Bi2OS2 (space group P4/nmm, tetragonal) (-3% biaxial strain in the (110) plane) was studied in rVV10 (remark: without LO-TO splitting), where its highest Γ-point phonon frequency equals 460 cm-1.
Within HISS, S3Se3Te2W4 (space group P1, triclinic) (remark: doubtful: it includes the strain energy of another functional's geometry) is found to have a mixing energy relative to W2S3Te and W2Se3Te in the Cm structure of 12.03 meV/atom.
eta-AuSn4 (space group Ccce, orthorhombic) (+0.8% biaxial strain in the (010) plane) was studied in HSE06 hybrid DFT, where its V/N equals 25.5 Å^3/atom. Experimentally, unstrained AuSn4 (Aea2) has a volume of 24.84 Å³/atom (diffraction).
ordered Cs0.5Li0.5Br (space group P4/mmm, tetragonal) was studied in AM05 (remark: doubtful: the cell and its end members may not have kept one structure), where its mixing energy relative to LiBr and CsBr in the Fm-3m structure equals 253.1 meV/atom.
Within HSE06 hybrid DFT, Ge4SeS3 (space group Pm) (remark: doubtful: it includes the strain energy of another functional's geometry) is found to have a mixing energy relative to GeSe and GeS in the Pnma structure of 4.888 meV/atom.
Within HSE06 hybrid DFT, BaCaOS (space group P63mc, hexagonal) is found to have a calculated bandgap energy of 4.48 eV.
hexagonal Ni3Sn was studied in HSE06 hybrid DFT, where its V/N equals 12.5 Å^3/atom. As measured, Ni3Sn (P63/mmc) has a volume of 12.89 Å³/atom (diffraction).
F6MoV (space group R-3, rhombohedral) (+2.25% uniaxial strain along [11-20]) was studied in r2SCAN meta-GGA (remark: without LO-TO splitting), where its highest Γ-point phonon frequency equals 530 cm-1.
Ba2O6RuSr (space group I4/m, tetragonal) (-1.5% biaxial strain in the (001) plane, other dimensions held) was studied in r2SCAN meta-GGA (remark: not the ground state), where its nearest-neighbor distance averaged over all atoms equals 2.118 Å, its minimum first-shell distance around Ru equals 1.891 Å and its d_max from Ru to its first coordination shell equals 1.949 Å.
CdCu2Se4Si (space group Pmn21, orthorhombic) (-1% uniaxial strain along [100]) was studied in HSE06 hybrid DFT, where its d_max from Si to its first coordination shell equals 2.295 Å and its mean lateral strain ε_lat equals 0.315 %.
As3Ba4PZn2 (space group Cm, monoclinic) was studied in DFT (PBEsol) (remark: doubtful), where its reciprocal of the direction-averaged inverse hole effective mass equals 0.436 mₑ.
Ag2Al2Se3Te (space group C2, monoclinic) was studied in evGW0@r2SCAN, where its calculated minimum direct band gap equals 2.362 eV.
Within DFT (PBEsol), Ga2NY4 (space group I4/mmm, tetragonal) is found to have a ΔH_f of -0.88 eV/atom.
CaMg5Se6 (space group C2/m) (-0.5% biaxial strain in the (100) plane) was studied in DFT (PBEsol), where its lowest optical phonon frequency at Γ (imaginary shown as negative) equals 95.39 cm-1, its ⟨ε_∞⟩ equals 6.599 and its n_avg (long-wavelength limit, mean over directions) equals 2.569.
Within PET-OMAD-S (machine-learned potential), Ge5Sn (space group P63mc, hexagonal) (remark: metallic, and in good metals electrons carry most of the heat; the lattice part leaves out scattering by electrons, so may be too high) is found to have a κ_l,avg (300 K) of 13.49 W/(m K), a κ_lat ⊥ c at room temperature of 15.05 W/(m K), a κ_L,c(300 K) of 10.37 W/(m K) and a lattice thermal conductivity (κ_xx + κ_yy + κ_zz)/3 at room temperature with one isotope per element of 14.42 W/(m K).
Al3NP2 (space group P-4m2) was studied in DFT (PBEsol), where its Voigt–Reuss–Hill shear modulus equals 54.83 GPa, its modulus of elasticity (Hill average) equals 140.8 GPa, its elastic stiffness c11 equals 202.0 GPa, its elastic stiffness c12 equals 56.01 GPa and its elastic stiffness c13 equals 86.02 GPa.
Cs2HgSe4Si (space group I-42m, tetragonal) was studied in PET-OMat-S (machine-learned potential), where its lowest optical phonon frequency at Γ (imaginary shown as negative) equals 23.39 cm-1.
BiNbTiV (space group I4/mmm, tetragonal) (+1% biaxial strain in the (100) plane, other dimensions held) was studied in r2SCAN meta-GGA, where its lowest optical phonon frequency at Γ (imaginary shown as negative) equals 70.68 cm-1.
Zr5TaPd2Zn4 (space group I4/mmm) was studied in DFT (PBEsol), where its near-Fermi-level density of states (DOS, window half-width ≈ 0.4 eV) equals 0.802 states/eV per atom and its maximum zone-centre vibrational frequency of the computational cell equals 222.9 cm-1.
B2CTe (space group I-42d) was studied in DFT (PBEsol) (remark: doubtful: the gap is so narrow that the bands may be crossed or inverted), where its calculated minimum direct band gap equals 0.110 eV.
Within HSE06 hybrid DFT, rock salt NZr (space group Fm-3m, cubic) (+3% biaxial strain in the (111) plane) is found to have a calculated bandgap energy of 0.00 eV. As measured, unstrained NZr (Fm-3m) has a band gap of 0 eV (a metal, no gap).
Within WC, InNSc2 (space group C2/m, monoclinic) is found to have a near-Fermi-level density of states (DOS, window half-width ≈ 0.4 eV) of 0.540 states/eV per atom.
Within vdW-DF3-opt1, AgCu2Pd (space group P4/mmm, tetragonal) (on the lattice of PdCu2In) is found to have a mean Fermi velocity ⟨v_F⟩ of 7.392 10⁵ m/s.
Within DFT (PBEsol), AlAs2B4P3 (space group R3m, rhombohedral) (at 6 GPa) (remark: without LO-TO splitting) is found to have a highest Γ-point phonon frequency of 790 cm-1.